DFT results

According to PBE, CoMnC₂O₆ (R3̄) has a cell length a of 4.744 Å, a cell parameter along the c axis of 15.40 Å, a density ρ of 3.881 g/cm³, a mean NN distance of 1.472 Å, a shortest center-to-vertex distance in the O coordination polyhedron of 1.300 Å and a d_max from O to its first coordination shell of 1.300 Å.

According to PBE, Pd₃Cr₃C (I4̄2d) has a cell length a of 8.031 Å and a cell parameter along the c axis of 11.39 Å.

At the PBEsol level, ordered ScTa₀.₅Nb₀.₅Ag₂ (Pmm2) shows a cell length a of 2.881 Å, a lattice parameter b of 4.774 Å, a cell parameter along the c axis of 10.29 Å, a density ρ of 9.330 g/cm³ and a mean NN distance of 2.879 Å.

At the r²SCAN level, PbSn₂Si (R3m) (uniaxial strain ε = +1% along [0001]) shows a cell length a of 4.514 Å, a cell parameter along the c axis of 22.38 Å, a density ρ of 5.962 g/cm³, a mean NN distance of 2.694 Å, a shortest center-to-vertex distance in the Pb coordination polyhedron of 2.744 Å and a d_max from Pb to its first coordination shell of 2.939 Å.

According to PBE+U, Cr₃WSr₄O₁₂ (P4/mmm) has a cell length a of 5.562 Å and a cell parameter along the c axis of 7.970 Å.

According to PBE, a nanosheet of ordered In₀.₅Ga₀.₅Se₀.₂₅S₀.₂₅Te₀.₅ has a cell length a of 4.063 Å, a lattice parameter b of 7.035 Å, a mean NN distance of 2.632 Å and a geometric thickness (center to center of the outermost atoms) of 5.236 Å.

According to rev-vdW-DF2, PbSnS₂ (Pmn2₁) has a cell length a of 4.124 Å, a lattice parameter b of 11.60 Å, a cell parameter along the c axis of 4.272 Å, a density ρ of 6.341 g/cm³ and a mean NN distance of 2.695 Å. Experiment gives PbSnS2 (teallite, GeS type, Pnma) a density of 6.501 g/cm³ (298 K, X-ray diffraction).

At the PBE level, CoAgCaAs₂ (I4̄m2) shows a cell length a of 4.183 Å, a cell parameter along the c axis of 10.93 Å, a density ρ of 6.191 g/cm³ and a mean NN distance of 2.676 Å.

At the PBE level, ordered Hf₀.₅Ti₀.₅O₂ (P4̄m2) shows a cell length a of 3.501 Å, a cell parameter along the c axis of 5.234 Å, a density ρ of 7.515 g/cm³, a mean NN distance of 1.985 Å, a shortest center-to-vertex distance in the Hf coordination polyhedron of 2.009 Å and a d_max from Hf to its first coordination shell of 2.009 Å. In the lab, Hf0.5Ti0.5O2 (Pbcn) shows a density of 7.21 g/cm³.

At the PBEsol level, ZrPbO₂Se (P4/mmm) (under 12 GPa pressure) shows a cell length a of 4.050 Å, a cell parameter along the c axis of 5.162 Å, a density ρ of 8.030 g/cm³, a mean NN distance of 2.304 Å, a shortest center-to-vertex distance in the Pb coordination polyhedron of 2.864 Å and a d_max from Pb to its first coordination shell of 2.864 Å.

According to PBEsol, MgZnSe2 (P3m1) (+1.5% uniaxial strain along [0001]) has a cell length a of 4.068 Å, a cell parameter along the c axis of 6.812 Å, a density ρ of 4.211 g/cm³, a mean NN distance of 2.481 Å, a shortest center-to-vertex distance in the Zn coordination polyhedron of 2.454 Å and a d_max from Zn to its first coordination shell of 2.484 Å.

At the PBE level, Mo₅Ti (P4/mmm) shows a cell length a of 3.157 Å, a cell parameter along the c axis of 9.523 Å, a density ρ of 9.232 g/cm³, a mean NN distance of 2.726 Å, a shortest center-to-vertex distance in the Mo coordination polyhedron of 2.712 Å and a d_max from Mo to its first coordination shell of 2.761 Å.

According to PBEsol, CuAl3 (C2/m) (+2.4% uniaxial strain along [100]) has a cell length a of 9.196 Å, a lattice parameter b of 2.774 Å, a cell parameter along the c axis of 4.744 Å, a density ρ of 4.052 g/cm³, a mean NN distance of 2.662 Å and a shortest center-to-vertex distance in the Cu coordination polyhedron of 2.642 Å.

At the rev-vdW-DF2 level, SnGe3Se2S2 (Pm) (-1.5% biaxial strain in the (001) plane) shows a cell length a of 4.271 Å, a lattice parameter b of 3.814 Å, a cell parameter along the c axis of 11.10 Å, a density ρ of 5.130 g/cm³, a mean NN distance of 2.504 Å and a shortest center-to-vertex distance in the Se coordination polyhedron of 2.587 Å.

According to PBEsol, AgCu2Al2 (R3m) has a cell length a of 2.783 Å, a cell parameter along the c axis of 31.46 Å, a density ρ of 6.821 g/cm³ and a mean NN distance of 2.594 Å.

At the PBE+U level, Ni₆Fe₂GdSi₃ (C2/c) shows a cell length a of 6.377 Å, a lattice parameter b of 13.71 Å, a cell parameter along the c axis of 7.498 Å and a ∠(a, c) of the conventional cell of 113.7 deg.

At the PBE level, ordered Sr₀.₅Ca₀.₅Al₂Si₂ (P2/m) (-3% isotropic strain within the (001) plane) shows a cell length a of 7.000 Å, a lattice parameter b of 4.068 Å, a cell parameter along the c axis of 7.387 Å, a density ρ of 2.747 g/cm³, a mean NN distance of 2.585 Å and a shortest center-to-vertex distance in the Al coordination polyhedron of 2.461 Å.

At the PBEsol level, Cs2Pb2Cl3Br3 (P4mm) shows a cell length a of 5.744 Å, a cell parameter along the c axis of 11.62 Å, a density ρ of 4.445 g/cm³, a mean NN distance of 3.033 Å, a shortest center-to-vertex distance in the Cs coordination polyhedron of 3.677 Å and a d_max from Cs to its first coordination shell of 4.148 Å.

At the PBE level, Sc3Ni20B6 (Fm-3m) shows a cell length a of 10.62 Å. When it is measured, a = 10.585 Å (W2Cr21B6 type (tau)).

According to PBE+U, PbFeVO5 (C2/m) has a cell length a of 11.01 Å, a lattice parameter b of 5.710 Å, a cell parameter along the c axis of 7.762 Å and a ∠(a, c) of the conventional cell of 103.4 deg.

At the PBEsol level, TiNbCSi (R3m) shows a cell length a of 3.049 Å, a cell parameter along the c axis of 19.84 Å, a density ρ of 5.641 g/cm³ and a mean NN distance of 2.270 Å.

According to PBE, SnAl2HfO6 (P4/mmm) (at 4 GPa) has a cell length a of 3.686 Å, a cell parameter along the c axis of 7.459 Å, a density ρ of 7.328 g/cm³, a mean NN distance of 1.986 Å, a shortest center-to-vertex distance in the Al coordination polyhedron of 1.829 Å and a d_max from Al to its first coordination shell of 1.900 Å.

According to PBEsol, ordered PbS₀.₂Te₀.₈ (I4/mmm) (+2% isotropic strain within the (001) plane) has a cell length a of 4.585 Å, a cell parameter along the c axis of 31.58 Å, a density ρ of 7.894 g/cm³, a mean NN distance of 3.100 Å, a shortest center-to-vertex distance in the Te coordination polyhedron of 3.145 Å and a d_max from Te to its first coordination shell of 3.301 Å.

At the r²SCAN level, RhRu₁₁ (Amm2) (-1.2% isotropic strain within the (010) plane) shows a cell length a of 8.430 Å, a lattice parameter b of 2.724 Å, a cell parameter along the c axis of 13.89 Å, a density ρ of 12.65 g/cm³, a mean NN distance of 2.609 Å and a shortest center-to-vertex distance in the Rh coordination polyhedron of 2.631 Å.

At the PBEsol level, SnHfO₄ (Cmmm) shows a cell length a of 6.774 Å, a lattice parameter b of 6.825 Å, a cell parameter along the c axis of 3.195 Å, a density ρ of 8.122 g/cm³, a mean NN distance of 2.073 Å and a shortest center-to-vertex distance in the Hf coordination polyhedron of 2.068 Å.

According to PBE+D3(BJ), 1T-titanium diselenide (under 2 GPa pressure) has a cell length a of 3.446 Å, a cell parameter along the c axis of 5.737 Å, a density ρ of 5.793 g/cm³ and a mean NN distance of 2.528 Å. Experiment gives TiSe2 (CdI2 type, P-3m1) at ambient pressure a = 3.541, c = 5.986 Å. Experiment gives TiSe2 (hexagonal, P-3m1) at ambient pressure a density of 5.26 g/cm³.

At the r²SCAN level, enargite-type copper selenophosphate (+1% isotropic strain within the (100) plane) shows a cell length a of 7.614 Å, a lattice parameter b of 6.734 Å, a cell parameter along the c axis of 6.439 Å, a density ρ of 5.407 g/cm³, a mean NN distance of 2.323 Å and a shortest center-to-vertex distance in the Se coordination polyhedron of 2.266 Å. Experiment gives Cu3PSe4 (Pmn21) a = 7.685, b = 6.656, c = 6.377 Å (on the paper's own axes).

At the LDA level, ordered Zr₀.₂Ti₀.₈N (R3̄m) (+0.8% isotropic strain within the (0001) plane) shows a cell length a of 3.027 Å, a cell parameter along the c axis of 36.59 Å, a density ρ of 6.052 g/cm³, a mean NN distance of 2.118 Å, a shortest center-to-vertex distance in the Ti coordination polyhedron of 2.102 Å and a d_max from Ti to its first coordination shell of 2.113 Å.

According to PBEsol, zinc-blende AlP (F-43m) (+1% biaxial strain in the (111) plane) has a cell length a of 5.498 Å, a density ρ of 2.317 g/cm³, a mean NN distance of 2.371 Å, a shortest center-to-vertex distance in the Al coordination polyhedron of 2.371 Å, a d_max from Al to its first coordination shell of 2.384 Å and a strain perpendicular to the (111) plane of -0.555 %. In the lab, unstrained AlP (cubic, F-43m) shows a density of 2.4 g/cm³ (300 K). In the lab, unstrained AlP (zincblende, F-43m) shows a = 5.463 Å (300 K).

According to PBE+D3(BJ), NbInS₂Se₂ (Pm) (uniaxial strain ε = +0.75% along [001]) has a cell length a of 5.789 Å, a lattice parameter b of 3.571 Å, a cell parameter along the c axis of 6.703 Å, a density ρ of 5.154 g/cm³, a mean NN distance of 2.522 Å and a shortest center-to-vertex distance in the Se coordination polyhedron of 2.646 Å.

According to PBEsol, RuMnAs (P6̄2m) has a cell length a of 6.440 Å, a cell parameter along the c axis of 3.570 Å, a density ρ of 8.971 g/cm³, a mean NN distance of 2.489 Å, a shortest center-to-vertex distance in the Ru coordination polyhedron of 2.428 Å and a d_max from Ru to its first coordination shell of 2.436 Å. Experiment gives it a = 6.516, c = 3.614 Å (diffraction).

At the PBEsol level, ordered Hg₀.₈₇₅Zn₀.₁₂₅Se₀.₃₇₅Te₀.₆₂₅ (R3m) shows a cell length a of 4.473 Å, a cell parameter along the c axis of 87.64 Å, a density ρ of 7.691 g/cm³, a mean NN distance of 2.703 Å, a shortest center-to-vertex distance in the Zn coordination polyhedron of 2.635 Å and a d_max from Zn to its first coordination shell of 2.692 Å.